DFT results

Crystal, Symmetry, System, Method, Remark, Result, observed
vanadium molybdenum oxide (V2MoO8), -, two-dimensional structure, HSE06, -, calculated smallest direct gap 3.080 eV, -
Ni-Ga-Zn compound NiGaZn2, P4/mmm, -, PBE, doubtful, mean Fermi velocity 6.868 10⁵ m/s, -
bismuth indium nitride (Bi2InN3), Immm, -, PET-OMAD-S (machine-learned potential), -, energy of formation 0.53 eV per atom, -
molybdenum carbide (Mo6C5), C2/m, -, r²SCAN, -, volume 11.4 Å³ per atom, -
AlH3, R-3c, -1.5% biaxial strain in the (10-10) plane, PBEsol, -, lattice constant c 11.59 Å; density 1.604 g/cm³; mean distance to the nearest neighbour 1.716 Å; shortest distance from Al to its first shell of neighbours 1.714 Å; longest distance from Al to its first shell of neighbours 1.722 Å; strain normal to the (10-10) plane 0.362 %, "unstrained AlH3 (R-3c): a = 4.449, c = 11.804 Å (powder), density 1.48 g/cm³"
As1 Li2 N1 Pb1, P4/mmm, -, MACE-MPA-0 (machine-learned potential), -, energy of formation -0.10 eV per atom, -
NbWAsP3, Cm, at 16 GPa, revPBE, -, density of states within about 0.2 eV of the Fermi level 0.351 states/eV per atom, -
Al1 In1 N1 Sb1, P3m1, uniaxial strain ε = -1% along [0001], r²SCAN+SOC, -, "density of states within about 0.2 eV of the Fermi level 0.155 states/eV per atom; energy relative to the unstrained cell 0.839 meV/atom; uniaxial stress, positive in tension -1.374 GPa", -
EuTe (europium monotelluride), Fm-3m, -, PBE, doubtful, density of states within about 0.2 eV of the Fermi level 0.045 states/eV per atom; spin polarisation near the Fermi level 97.17 %, -
HfSiO4, F-43m, -, PBE, -, energy of formation -2.97 eV per atom, "HfSiO4 (hafnon (zircon structure), I41/amd): formation enthalpy -3.5422 eV/atom (298 K, drop solution calorimetry)"
lead calcium titanium oxide (PbCaTi2O6), P4/mmm, P = 4.5 GPa, SevenNet-0 (machine-learned potential), -, volume 11.8 Å³ per atom, -
zirconium iron silicide (ZrFe6Si6), Cmmm, uniaxial strain ε = +0.75% along [1-100], PBE, doubtful, "density of states within about 0.4 eV of the Fermi level 0.811 states/eV per atom; largest spin moment on one atom 1.403 μB; energy relative to the unstrained cell 0.630 meV/atom; uniaxial stress, positive in tension 2.090 GPa", -